DFT results

compound, space group, system, functional, calculated energy gap [eV], observed
Ca4IrZn, C2/c, "(001) surface, 5.5 Å film", LDA, 0.00, -
Mn₃VTe₈, "R-3m, rhombohedral", -, vdW-DF-C09, 0.00, -
Al₆NiRh₂Co₃, "Immm, orthorhombic", -, HSE06, 0.00, -
Cu₈Au₂Ge, "C2/m, monoclinic", -, HISS, 0.00, -
TaAlB, Cmcm, "(100) surface, 4.9 Å film", r2SCAN, 0.00, -
fluorite-type PtAl2, Fm-3m, "(311) surface, 3.6 Å film", HSE06, 0.00, "bulk PtAl2 (Fm-3m): band gap = 0 eV (a metal, no gap)"
ordered Cd₀.₂₅Zn₀.₇₅S, "Pmn2₁, orthorhombic", "(1 0 0) slab, 9.6 Å film", HSE06, 3.36, "Cd0.25Zn0.75S (alloy, P63mc): band gap = 3.2 eV (film, optical absorption)"
AlFeMnW, "F-43m, cubic", "(1 1 0) slab, 8.2 Å film", SOGGA, 0.00, -
Cu21Si2Ge, Immm, -, r2SCAN, 0.00, -
Zn₄Pd₂Ba₃, "C2/m, monoclinic", -, r2SCAN, 0.00, -
PbS₂, -, "thin (010)-oriented layer, about 10 Å thick, with Mn for the outermost Pb", PBEsol, 0.00, -
MgCaSbI, "R-3m, rhombohedral", "free-standing 2D crystal, 2 layers", HSE06+D3, 2.08, -